Calculated properties

1. Re3Te2Se2Br (P-1), sheet, 1 layer: HSE06@PBE theoretical band gap 1.29 eV
2. fluorite-type MgF2 (Fm-3m, cubic): DFT-LDA theoretical band gap 6.09 eV [expt.: MgF2 (P42/mnm): band gap = 12.0 eV]
3. orthorhombic NaH2N: HSE06@PBE theoretical band gap 3.27 eV
4. trigonal LaYO3 (P3m1, trigonal), (11-20) slab, 5.7 Å film: HSE06@PBE theoretical band gap 3.88 eV
5. rhombohedral ordered Mg0.5Zn0.5Te (R3m, rhombohedral), (11-20) slab, 8.8 Å film: HSEsol theoretical band gap 2.92 eV
6. monoclinic ordered Sc0.5Al0.5BN2 (Pm, monoclinic): GW (G₀W₀@PBE) theoretical band gap 3.27 eV
7. orthorhombic CrNbSe4 (Pmn2_1, orthorhombic), nanosheet, 2 layers: DFT (PBE) theoretical band gap 0.00 eV
8. monoclinic ZrSnS4 (P2/m, monoclinic): HSE06 hybrid DFT theoretical band gap 0.78 eV
9. orthorhombic GeZrO4 (Cmmm, orthorhombic): HSE06@PBE theoretical band gap 3.21 eV
10. BN (P-6m2), sheet, 2 layers: HSE06 hybrid DFT theoretical band gap 5.76 eV [expt.: BN (P-6m2): optical gap = 5.83 eV (film, 1 layer, UV-vis absorption)]
11. orthorhombic GaAl2As3 (Imm2, orthorhombic), (100) slab, 4.1 Å film: HSE06@PBE theoretical band gap 2.58 eV
12. rhombohedral ordered Mg0.5Cd0.5Te (R3m, rhombohedral), (11-20) slab, 4.6 Å film: r2SCAN meta-GGA theoretical band gap 2.86 eV
13. GaTe, nanosheet: r2SCAN meta-GGA theoretical band gap 1.82 eV
14. rhombohedral ordered ScAl0.5Ga0.5O3 (R3, rhombohedral): PBEsol0 theoretical band gap 7.26 eV
15. orthorhombic Ru2Ir (Immm, orthorhombic), (100) slab, 6.8 Å film: r2SCAN meta-GGA theoretical band gap 0.00 eV
16. hexagonal LiO (P6_3/mmc, hexagonal), (11-20) slab, 7.9 Å film: HSE06@PBE theoretical band gap 4.02 eV [expt.: bulk LiO (P63/mmc): optical gap = 3.0 eV (powder, 295 K, UV/Vis diffuse reflectance)]
17. rhombohedral YAlO3 (R-3c, rhombohedral), (11-20) slab, 10.5 Å film: HSEsol theoretical band gap 5.66 eV
18. TiSiO4 (Cmmm), (010) surface, 15.7 Å film: DFT (PBEsol) theoretical band gap 0.87 eV
19. Ni3Sb (Pmmn), (100) surface, 6.4 Å film: vdW-DF2 theoretical band gap 0.00 eV
20. HfNbCN (R3m), (11-20) surface, 4.8 Å film: r2SCAN meta-GGA theoretical band gap 0.00 eV
21. cubic ordered Na0.75Li0.25Cl (P-43m, cubic): r2SCAN+D3(BJ) theoretical band gap 5.72 eV
22. orthorhombic RuSe2 (Pnnm, orthorhombic), (100) slab, 7.4 Å film: DFT (PBE) theoretical band gap 0.00 eV [expt.: bulk RuSe2 (Pa-3): band gap = 0.76 eV (single crystal, optical absorption)]
23. cubic MgTe (Fm-3m, cubic), (001) slab, 9.0 Å film: DFT-LDA theoretical band gap 0.38 eV [expt.: bulk MgTe (phase not stated): band gap = 3.49 eV]
24. tetragonal ordered Si1.5Ge0.5C (I-4m2, tetragonal), (100) slab, 6.6 Å film: PBE+D3(BJ) theoretical band gap 0.00 eV